| Formula | Space group | System | Method | Calculated VBM–CBM gap [eV] | experiment |
|---|---|---|---|---|---|
| Pb2HfSnO6 | I4mm | - | SCAN | 2.73 | - |
| Ru5Co | P-3m1 | +3% biaxial strain in the (0001) plane | GGA-PBE | 0.00 | - |
| SnHfSiO6 | P2 | +3% uniaxial strain along [010], other dimensions held | HSE06@PBE | 5.23 | - |
| Sn2CGe | R3m | +0.75% biaxial strain in the (0001) plane | revPBE | 0.00 | - |
| ordered BaZr0.5Ti0.5O3 | P4mm | - | HSEsol | 3.90 | BaZr0.5Ti0.5O3 (alloy, Pm-3m): band gap = 3.3 eV (diffuse reflectance) |
| tungstenite (WS2) | P63/mmc | - | GW (G0W0@LDA) | 1.46 | band gap = 1.3 eV (2H, bulk) |
| hexagonal ZnS | - | - | HSE06@PBE | 3.22 | band gap = 3.91 eV (2H, 2 K, gap at Gamma) |
| TaVO5 | Pmn21 | +0.8% biaxial strain in the (010) plane | r2SCAN+D3(BJ) | 1.97 | - |
| SnZn3O4 | P4/mmm | - | rev-vdW-DF2 | 0.00 | - |
| TiO2 | P42/nmc | on the lattice of HfO2 | LDA (VWN) | 1.71 | TiO2 (TiO2(B)): band gap = 3.0 eV (n-type) |
| ordered In0.5Ga0.5Sb | P3m1 | -3% uniaxial strain along [0001] | PW91 | 0.00 | unstrained In0.5Ga0.5Sb (alloy, F-43m): band gap = 0.43 eV |
| thortveitite-type Mg2As2O7 | - | +2% biaxial strain in the (001) plane | GW (G0W0@PBE) | 5.50 | - |
| CuIn | P-3m1 | - | TPSS | 0.00 | - |
| GaBP2 | R3m | - | HSE06@PBE | 1.09 | - |
| ordered Sn0.5Si0.5O2 | P2 | - | revPBE+D3(BJ) | 2.62 | - |
| Sr3Pt2O7 | C2/m | - | GGA-PBE | 0.00 | - |